Computed values

hexagonal Al3 Ge2 Pt1 Zr3 in P6̄2m
functional: DFT (r2SCAN)
volume: 17.6 Å³ per atom

orthorhombic Ga1 In1 Sn1 in Fmmm
functional: DFT (r2SCAN)
volume: 24.2 Å³ per atom

tetragonal ordered PtCd₀.₅Zn₀.₅ in P4/mmm
functional: DFT (r2SCAN)
volume: 15.6 Å³ per atom
experiment: volume = 15.22 Å³/atom (diffraction)

tetragonal Al4 Ir3 La2 Pt1 in P4̄m2
functional: DFT (r2SCAN)
volume: 19.0 Å³ per atom

orthorhombic Ba1 In5 in Cmmm
functional: DFT (r2SCAN)
volume: 29.4 Å³ per atom

Zr4IrAu in F-43m
functional: DFT (r2SCAN)
volume: 20.9 Å³ per atom

orthorhombic Al16 Ca2 Pt9 in Immm
functional: DFT (r2SCAN)
volume: 16.7 Å³ per atom

trigonal Ba1 Hf1 O8 P2 in P3̄
functional: DFT (r2SCAN)
volume: 14.5 Å³ per atom